1. InLaSi$_{2}$ (P-3m1, No. 164): r²SCAN a-axis length 4.317 Å, c 11.78 Å, theoretical density 5.412 g/cm³, mean NN distance 2.728 Å, average distance from Si to its 3 nearest neighbors 2.560 Å
2. MgSe (P4$_{2}$/mnm, No. 136): HSE06 a-axis length 7.171 Å, c 4.261 Å, theoretical density 3.131 g/cm³, mean NN distance 2.555 Å [measured: MgSe (rock salt, Fm-3m): density = 4.2 g/cm³]
3. ZnMg$_{4}$O$_{5}$ (I4/mmm, No. 139), (001) plane strained biaxially by -1.2%: r²SCAN a-axis length 2.944 Å, c 21.25 Å, theoretical density 4.375 g/cm³, mean NN distance 2.082 Å, shortest O–neighbor distance in the first coordination shell 2.082 Å, first-shell O bond distance (max.) 2.159 Å
4. TaMo5 (P2/m), +2% uniaxial strain along [100]: r²SCAN a-axis length 4.572 Å, b 4.450 Å, c 5.267 Å, theoretical density 11.36 g/cm³, mean NN distance 2.719 Å, shortest Ta–neighbor distance in the first coordination shell 2.739 Å
5. Al$_{3}$GaN$_{4}$ (R3m, No. 160): r²SCAN a-axis length 3.113 Å, c 30.51 Å, theoretical density 4.023 g/cm³, mean NN distance 1.894 Å, shortest Al–neighbor distance in the first coordination shell 1.880 Å, first-shell Al bond distance (max.) 1.902 Å
6. HgNa$_{2}$O$_{2}$ (I4/mmm, No. 139): PBEsol a-axis length 3.399 Å, c 13.35 Å, theoretical density 5.997 g/cm³, mean NN distance 2.127 Å, shortest Na–neighbor distance in the first coordination shell 2.334 Å, first-shell Na bond distance (max.) 2.431 Å [measured: a = 3.413, c = 13.3 Å (diffraction)]
7. Sn$_{3}$Si$_{4}$ (R-3m, No. 166): r²SCAN a-axis length 4.197 Å, c 72.03 Å, theoretical density 4.248 g/cm³, mean NN distance 2.505 Å
8. Zn$_{2}$CsBO$_{3}$Cl$_{2}$ (R32, No. 155), (0001) plane strained biaxially by -0.5%: HSE06 a-axis length 4.974 Å, c 29.37 Å, theoretical density 3.114 g/cm³, mean NN distance 1.932 Å, shortest Cs–neighbor distance in the first coordination shell 3.443 Å, first-shell Cs bond distance (max.) 3.443 Å